Computed values

formula, symmetry, case, experimental value, method, volume [Å3/atom]
monoclinic TlNbOBr4, No. 5, +1.6% biaxial strain in the (010) plane, -, rev-vdW-DF2, 27.9
trigonal Cu2TiN2, No. 164, -, -, DFT-r2SCAN, 10.1
LaCoGe, P4/nmm, -, volume = 20.60 Å³/atom (diffraction), MACE-MPA-0 (machine-learned potential), 20.9
tetragonal Sn3SeTe2, No. 139, at 3 GPa, -, mBEEF, 28.5
rhombohedral HgCdSTe, No. 160, -1% biaxial strain in the (0001) plane, -, PET-OMat-S (machine-learned potential), 31.2
orthorhombic Y2Pt2In, No. 71, -, -, DFT-PBEsol, 21.4
monoclinic AgAl2S3I, No. 8, -, -, PET-OMat-S (machine-learned potential), 25.1
Fe7Si2O12, C2/c, -, -, DFT-PBEsol, 10.0